Computed values

We ran rigid-ion Morse (force field) on Li4SiGeO6 (space group Cm) (-1.2% uniaxial strain along [001]) and found that its atomic volume is 10.5 Å³ per atom.

We ran PBEsol on Cu2AuSn (space group F-43m) and found that its formation energy per atom is 0.03 eV/atom.

When In2GaAlSb4 (space group P-4m2) is calculated with PBE, the Hill shear modulus is 22.81 GPa, the Young's modulus E in the Hill approximation is 57.77 GPa, the elastic tensor component C11 is 74.83 GPa, the elastic tensor component C12 is 18.32 GPa, the elastic tensor component C13 is 30.40 GPa and the elastic tensor component C33 is 62.35 GPa.

When indium vanadate (InVO₄) (space group I-4m2) is calculated with PET-OMAD-S (machine-learned potential), the atomic volume is 12.7 Å³ per atom. In experiments on InVO4 (Cmcm), the volume is 13.53 Å³/atom (diffraction).

When ordered ScIn₀.₅Al₀.₅O₃ (space group P-6m2) is calculated with PBEsol, the atomic volume is 11.7 Å³ per atom.

We ran PBE+U on Eu₂YMn (space group Pnma) and found that its unit cell dimension a is 8.081 Å, its b lattice parameter is 10.07 Å and its cell parameter along the c axis is 6.497 Å.

When RbKRhF₆ (space group F-43m) (-1.5% [001] uniaxial strain) is calculated with SevenNet-l3i5 (machine-learned potential), the atomic volume is 18.0 Å³ per atom.

We ran PBEsol on InAl₅N₆ (space group R3) (remark: without LO-TO splitting) and found that its top zone-centre optical mode is 737 1/cm.

We ran r2SCAN on Tl₃GeF₇ (space group P4/mbm) (+0.8% isotropic strain within the (001) plane) and found that its theoretical VBM–CBM gap is 3.95 eV.

When Sr2PbTiO6 (space group P4mm) (+1.5% shear strain between [110] and [001]) is calculated with PBE, the average electron effective mass is 0.34 m₀.

We ran PBE on ordered Cd₀.₅Zn₀.₅O (space group P-4m2) (remark: without LO-TO splitting) and found that its top zone-centre optical mode is 492 1/cm.

We ran PET-OMat-S (machine-learned potential) on Cd4S3Se (space group P3m1) (at 3 GPa) and found that its atomic volume is 25.7 Å³ per atom.

We ran PBE on CuCrAsCl (space group R3m) (cell parameters taken from CuCrAsBr) and found that its average nearest-neighbor distance ⟨d_NN⟩ is 2.426 Å and its average nearest-neighbor distance at the 6-coordinate Cl site is 2.732 Å.

When ordered InAs₀.₅Sb₀.₅ (space group P-4m2) (cell parameters taken from In₂PSb) is calculated with r2SCAN, the average nearest-neighbor distance ⟨d_NN⟩ is 2.668 Å and the average nearest-neighbor distance at the 4-coordinate As site is 2.637 Å.

When ordered LiTa₀.₅Nb₀.₅O₃ (space group R-3) is calculated with PBE, the average electron effective mass is 0.60 m₀.

We ran GFN1-xTB (tight binding) on Ge₂Sn (space group P-3m1) and found that its atomic volume is 26.9 Å³ per atom.